Calculated properties

1. Al2B3N3P2 (Cm), at 10 GPa: r2SCAN meta-GGA (remark: doubtful) CBM effective mass 0.47 m₀
2. TiHfSi2 (Pmn21, no. 31), uniaxial [100] strain of +1%: GGA-PBEsol longest Hf–neighbour distance in the first coordination sphere 2.879 Å, strain averaged over the two transverse directions -0.285 %
3. Al2SeS, two-dimensional structure: GGA-PBEsol minimum optical phonon frequency ω_min at the Γ point (imaginary modes negative) 69.29 cm^-1
4. PbSc2S4 (Pnma, no. 62), biaxial ε∥ = +2.4%, (001) plane: PBE0 calculated smallest valence-to-conduction band gap at the same k-point 3.330 eV
5. BiSbTe3, two-dimensional structure, isotropic in-plane strain of +3.2%: PET-OMAD-S (machine-learned potential) (remark: without LO-TO splitting) highest-frequency Γ mode without LO–TO splitting 157 cm^-1
6. Cs2Rb2NI (Pm): GGA-PBEsol calculated density 3.031 g/cm3, mean nearest-neighbor separation 2.875 Å, unit cell dimension a 8.073 Å, b lattice parameter 5.700 Å, lattice parameter c 14.17 Å, lattice parameter β (conventional cell) 104.0 °
7. WTaS3Se (P3m1, no. 156), biaxial ε∥ = -0.5%, (0001) plane: PBE+D3(BJ) density of states within about 0.2 eV of the Fermi energy 0.405 states/eV per atom, strain energy per atom 0.818 meV per atom, average in-plane normal stress (+ tensile, − compressive) -1.320 GPa
8. NiSc3C4 (Immm, no. 71): optB86b-vdW calculated Eg 0.00 eV [measured: band gap = 0 eV (a metal, no gap)]
9. CuWO4 (P-1), +3% biaxial strain in the (010) plane: GGA-PBE longest Cu–neighbour distance in the first coordination sphere 2.066 Å, strain perpendicular to the (010) plane -1.751 %
10. Sc2PBr (P4/mmm, no. 123), at 4 GPa: GGA-PBEsol average volume per atom 17.3 Å³ per atom
11. Al3Ga5N8 (Cm, no. 8), uniaxial [001] strain of +1%: PET-OMat-S (machine-learned potential) average volume per atom 11.4 Å³ per atom
12. Al3InAs4 (P-43m, no. 215), uniaxial [001] strain of +0.75%: GFN1-xTB (tight binding) average volume per atom 22.6 Å³ per atom
13. Li2Br3 (R-3c, no. 167): GGA-PBE density of states within about 0.2 eV of the Fermi energy 1.173 states/eV per atom
14. WMoO6 (Fm-3m), +3% biaxial strain in the (001) plane, other dimensions held: GGA-PBEsol mean nearest-neighbor separation 1.894 Å, minimum first-shell distance around O 1.844 Å, longest O–neighbour distance in the first coordination sphere 1.982 Å
15. AlMn2P2 (Cmmm, no. 65): MACE-MPA-0 (machine-learned potential) (remark: doubtful: it relaxed to a cell whose proportions differ from the given one's by over 8%) minimum optical phonon frequency ω_min at the Γ point (imaginary modes negative) -129.4 cm^-1
16. ZrAl2SrO6 (P4/mmm, no. 123): GGA-PBEsol formation energy -3.03 eV per atom
17. MnFePd6 (P4/mmm): optB86b-vdW magnetic moment 1.07 Bohr magnetons per atom
18. ZnCdS2 (P-4m2, no. 115), biaxial ε∥ = -0.5%, (110) plane: GGA-PBE minimum optical phonon frequency ω_min at the Γ point (imaginary modes negative) 69.52 cm^-1, mean high-frequency relative permittivity 6.114, n_avg (long-wavelength limit, mean over directions) 2.473
19. SbInSe2Te (R3m, no. 160): DFT-LDA (remark: doubtful: the gap is so narrow that the bands may be crossed or inverted) calculated Eg 0.10 eV
20. CsCl-type AuLi (Pm-3m): revPBE density of states within about 0.2 eV of the Fermi energy 0.242 states/eV per atom
21. Cd2SrPSb (P3m1, no. 156): MACE-MPA-0 (machine-learned potential) formation energy -0.53 eV per atom
22. rocksalt scandium(III) nitride: PET-MAD-S 1.6 (machine-learned potential) (remark: without LO-TO splitting) highest-frequency Γ mode without LO–TO splitting 364 cm^-1 [measured: ScN (Fm-3m): highest zone-centre phonon = 340.7 cm⁻¹ (film, spectroscopic ellipsometry)]
23. CuSb2Au (Cmmm), on the lattice of AgSb2Au: LDA (VWN) calculated Eg 0.00 eV
24. VMoTi2Si4 (Pmm2, no. 25), biaxial ε∥ = +3%, (010) plane: r2SCAN meta-GGA density of states within about 0.2 eV of the Fermi energy 0.652 states/eV per atom